DFT results

PBE+D3 run on CdZnSe₂ (P3m1) finished: theoretical smallest direct gap = 0.668 eV; vs expt.: CdZnSe2 (alloy, F-43m): band gap 2.1 eV (experimental value quoted from Adachi's 2009 compilation)
PBEsol run on PtNiAl2 (Pmn21), -1% biaxial strain in the (100) plane finished: lattice parameter a = 4.156 Å, unit-cell parameter b = 5.081 Å, c = 5.094 Å, ρ = 9.501 g/cm³, nearest-neighbor distance averaged over all atoms = 2.478 Å, minimum distance from Pt to its nearest neighbors = 2.511 Å
PBE run on cubic BaTiO3 (Pm-3m), -1.5% biaxial strain in the (001) plane (remark: doubtful) finished: orientationally averaged effective hole mass (harmonic average) = 1.152 m_0
r²SCAN run on Na₂Zn₂SiSe (P4mm) finished: theoretical smallest direct gap = 0.796 eV
PBEsol run on rutile germanium dioxide, under an applied pressure of 6 GPa finished: electron band mass = 0.25 m_0
PBE+D3(BJ) run on B2NP (Pmm2) finished: mean atomic volume = 12.0 Å^3/atom
PBEsol run on Sn₂Ge₂P₂IBr, two-dimensional (2D) nanosheet, biaxially strained in plane by -0.75% (remark: doubtful) finished: orientationally averaged effective hole mass (harmonic average) = 0.429 m_0
PBE run on HfMoCN (Pm), +0.5% equibiaxial strain in (001) finished: electronic DOS in a window of about ±0.4 eV centered on the Fermi energy = 0.349 states/eV per atom
SevenNet-l3i5 (machine-learned potential) run on InAlSe₃ (P6₃/mmc) finished: C44 = 27.29 GPa
PBEsol run on Zn2TiSnO6 (R3) (remark: doubtful) finished: orientationally averaged effective hole mass (harmonic average) = 1.286 m_0
PBE run on NbCr3C4 (C2/m), spins ferromagnetic finished: lattice parameter a = 9.757 Å, unit-cell parameter b = 3.018 Å, c = 5.207 Å, ρ = 6.541 g/cm³, nearest-neighbor distance averaged over all atoms = 2.007 Å, lattice angle β of the conventional cell = 100.5 °
HSE03 run on CaSrTi₂O₆ (Pmm2) finished: theoretical energy band gap = 3.34 eV
PBE run on CuAlOSe (R3m) finished: lattice parameter a = 3.339 Å, c = 19.58 Å, ρ = 4.889 g/cm³, nearest-neighbor distance averaged over all atoms = 2.039 Å
SevenNet-l3i5 (machine-learned potential) run on Co2Ru3Si10 (I4/mmm) (remark: doubtful: it relaxed to a cell whose proportions differ from the given one's by over 8%) finished: mean atomic volume = 14.0 Å^3/atom
PBEsol run on HfZrCrN3 (P3m1), +1.5% uniaxial strain along [1-100] finished: electronic DOS in a window of about ±0.4 eV centered on the Fermi energy = 0.312 states/eV per atom, largest single-site spin moment (m_max) = 1.940 μB, E_strained − E_unstrained = 2.896 meV per atom, stress along the uniaxial loading direction (positive for tension) = 6.006 GPa
r²SCAN run on CaSnO3 (Pm-3m), on the lattice of SrSnO3 finished: nearest-neighbor distance averaged over all atoms = 2.202 Å, ⟨d_NN⟩ (Ca site, 12-fold coordination) = 2.876 Å